Within optB86b-vdW, As5Ga6Sb (Cm, No. 8) (remark: doubtful: it includes the strain energy of another functional's geometry) is found to have a formation energy of -0.15 eV/atom.
L12 CrPt3 (Pm-3m) (-0.75% biaxial strain in the (001) plane) was studied in r2SCAN meta-GGA, where its volume equals 14.7 Å³/atom. When unstrained CrPt3 (Pm-3m) is measured, the volume is 14.52 Å³/atom (diffraction).
Within DD-r2SCANH, HfN2Zn (I-42d, No. 122) is found to have a calculated band gap of 3.53 eV.
PtRu2 (P63/mmc, No. 194) was studied in HSE06 hybrid DFT, where its density of states within about 0.2 eV of the Fermi level equals 0.902 states/eV per atom.
Within HSE06+D3(BJ), VNO2F6 (Cmmm) (at 3 GPa) is found to have a lowest optical phonon at the zone centre (negative if imaginary) of 15.25 cm⁻¹.
Within DFT (PBEsol), ordered ZrCuGe0.5Si0.5As (P-4m2, No. 115) is found to have a lowest optical phonon at the zone centre (negative if imaginary) of 98.46 cm⁻¹, a resistivity from phonons at 300 K (in the basal plane) of 13.69 μΩ cm, a resistivity from phonons at 300 K (along c) of 45.05 μΩ cm, an electron-phonon coupling constant λ of 0.154 and an electrons' mean free path at 300 K of 19.70 nm.
Within r2SCAN meta-GGA, Ruddlesden-Popper O4Sr2Ti is found to have a lattice constant a of 3.894 Å, a lattice constant c of 12.61 Å, a density of 4.985 g/cm³, a mean distance to the nearest neighbour of 2.113 Å, a shortest distance from Ti to its first shell of neighbours of 1.947 Å and a longest distance from Ti to its first shell of neighbours of 1.991 Å. Experimentally, it has a = 3.884, c = 12.6 Å (K2MgF4 type) and a density of 4.7 g/cm³.
Within HSE12, NiSbAs (Pmn21) is found to have a volume of 18.2 Å³/atom.
N3Sc2Zr (Immm, No. 71) (uniaxial [010] strain of -1.5%, laterally clamped) was studied in SevenNet-l3i5 (machine-learned potential), where its lowest optical phonon at the zone centre (negative if imaginary) equals 171.4 cm⁻¹.
Nb2Ru (P-3m1, No. 164) was studied in r2SCAN+D3(BJ), where its volume equals 16.1 Å³/atom.
Within RS-DDH, CsO2Sc (P63/mmc, No. 194) is found to have a calculated band gap of 4.29 eV.
Within DD-r2SCANH, ordered Mg0.4Cd0.6S0.6Te0.4 (R3m, No. 160) is found to have a calculated band gap of 1.56 eV.
Within DFT (PBEsol), AgNb8 (I4/mmm, No. 139) (biaxially strained by +1% in the (001) plane) is found to have a volume of 17.7 Å³/atom.
Within G0W0+BSE, CaO5TeZn (C2/c, No. 15) is found to have a refractive index at 589 nm with excitons of 1.822.
Within HSE06 hybrid DFT, Rb2SCl6 (Fm-3m) (-0.5% uniaxial strain along [111]) is found to have a calculated band gap of 2.85 eV.
Within CHGNet 0.3.0+D3(BJ) (machine-learned potential), MgBe2SeS2 (Cc) (+1.2% uniaxial strain along [001]) is found to have an energy relative to the unstrained cell of 0.452 meV/atom and a uniaxial stress, positive in tension of 0.759 GPa.